Simulation summary

r2SCAN+rVV10 gives NaGe3P3 in Pmc2_1 a theoretical band gap Eg of 1.60 eV. Measurements on it find a band gap of 2.06 eV (powder, diffuse reflectance).